Simulation summary

When CS2 [Cmce] (at 0.5 GPa) is calculated with r2SCAN+D3(BJ), the mean atomic volume is 24.2 Å³ per atom.

When ZnSc2O [R-3m, #166] is calculated with HSE12, the elastic modulus C13 is 64.98 GPa, the elastic modulus C33 is 186.5 GPa, the elastic modulus C44 is 85.93 GPa, the isotropic Poisson ratio (VRH) is 0.223, the longitudinal sound velocity vl (polycrystalline) is 6.702 km s⁻¹ and the polycrystalline transverse sound velocity is 4.002 km s⁻¹.

We ran SevenNet-l3i5 (machine-learned potential) on Pt4Ni5 [I4/mmm, #139] (+1.6% biaxial strain in the (001) plane) and found that its strain energy per atom is 4.521 meV/atom and its average of the two in-plane principal stresses (tension taken as positive) is 3.380 GPa.

When Ca2OS [Pmmn] is calculated with CHGNet 0.3.0 (machine-learned potential), the lowest optical phonon frequency at Γ (imaginary shown as negative) is 65.21 cm⁻¹.

When Zn2VSe4 [I-4, #82] (-1.2% biaxial strain in the (001) plane) is calculated with r²SCAN, the lattice constant a is 5.509 Å, the unit-cell parameter c is 11.08 Å, the density is 4.915 g/cm^3, the average nearest-neighbour interatomic distance is 2.380 Å, the smallest first-neighbour distance of vanadium is 2.350 Å and the longest V–neighbour distance in the first coordination sphere is 2.350 Å.

When LaTeSe2O [P4/nmm, #129] is calculated with mBEEF, the average DOS within approximately ±0.2 eV of the Fermi level is 0.150 states/eV per atom.

When Rb2LiRhF6 [Fm-3m, #225] is calculated with HSE, the calculated E_gap is 4.43 eV.

We ran RPA@r2SCAN on Pt5Al3 [Cmmm, #65] and found that its formation energy per atom is -0.94 eV per atom. When Pt5Al3 (Pbam) is measured, the formation enthalpy is -704 kJ/mol (quoted from the de Boer and Pretorius compilations).

We ran GFN1-xTB (tight binding) on InGa3P3As [R3m, #160] and found that its mean atomic volume is 23.4 Å³ per atom.

We ran LDA on Co5Al4Ge [P4/mmm, #123] and found that its average DOS within approximately ±0.2 eV of the Fermi level is 0.653 states/eV per atom and its maximum atom-resolved spin moment is 0.265 μ_B.

We ran MACE-MPA-0 (machine-learned potential) on K2UO4 [I4/mmm, #139] (+2% biaxial strain in the (100) plane) and found that its strain energy per atom is 5.503 meV/atom and its average of the two in-plane principal stresses (tension taken as positive) is 2.244 GPa.

When Ti4MgSiC2 [P-6m2, #187] is calculated with MS1, the mean atomic volume is 14.2 Å³ per atom.

When CsCl-type NpAs is calculated with GGA-PBEsol, the density is 12.81 g/cm^3, the average nearest-neighbour interatomic distance is 2.973 Å, the lattice constant a is 3.433 Å and the mean bond length between the As site and its 10 nearest neighbours is 3.065 Å.

When a sheet of NbS2 (-1% uniaxial strain in its plane, at right angles to a shortest lattice vector) is calculated with GGA-PBEsol, the lowest optical phonon frequency at Γ (imaginary shown as negative) is 228.4 cm⁻¹.

When Te3As4 [R-3m, #166] (+3% uniaxial strain along [0001], other dimensions held) is calculated with r2SCAN+D3(BJ), the strain energy per atom is 2.294 meV/atom and the uniaxial stress (tension positive) is 0.929 GPa.

When La2Ga2ZnCd [P-3m1] is calculated with GGA-PBEsol, the formation energy per atom is -0.50 eV per atom.